Simulation summary

| compound | space group | system | theory | remark | highest Γ-point phonon frequency [cm^-1] | experiment |
|---|---|---|---|---|---|---|
| HfTi4S4Se6 | P3m1, #156 | ε = -3.6% along [1-100], all other strain components zero | rVV10 | without LO-TO splitting | 355 | - |
| HfPdAgZn | F-43m | - | PBEsol | without LO-TO splitting | 159 | - |
| LaYCu2O2Te2 | P4mm | - | PBEsol | without LO-TO splitting | 443 | - |
| AgNCO | P21/m, #11 | uniaxial strain ε = -1.5% along [100] | HSE06+D3 | without LO-TO splitting | 2307 | unstrained AgNCO (P21/m): highest zone-centre phonon = 2152 cm⁻¹ (powder, FT-IR absorption) |